Simulation summary

As measured, NiTi (P21/m) has a volume of 13.69 Å³/atom (diffraction). Calculations on rhombohedral NiTi in #166 with MEAM (force field) (remark: doubtful: it relaxed to a cell whose proportions differ from the given one's by over 8%) yield a volume of 14 Å³ per atom. With PET-MAD-S 1.6 (machine-learned potential), we obtain for AgH2OCl in Pmma (-2% biaxial strain in the (001) plane) a volume of 14 Å³ per atom. With SOGGA, we obtain for CaYAu2Sn2 in P-3m1 a volume of 23 Å³ per atom. With DFT-r2SCAN, we obtain for orthorhombic RhCaSe3 in #63 a volume of 21 Å³ per atom. With DFT-PBEsol, we obtain for BaCo2H6 in P6/mmm a volume of 10 Å³ per atom. With DFT-r2SCAN, we obtain for tetragonal Al2Y3Mg in #123 a volume of 25 Å³ per atom. With DFT-r2SCAN, we obtain for CsKCa2Bi2 in P4mm a volume of 44 Å³ per atom. With DFT-r2SCAN, we obtain for monoclinic Pt5Pd in #12 (at 2.5 gigapascals) a volume of 15 Å³ per atom.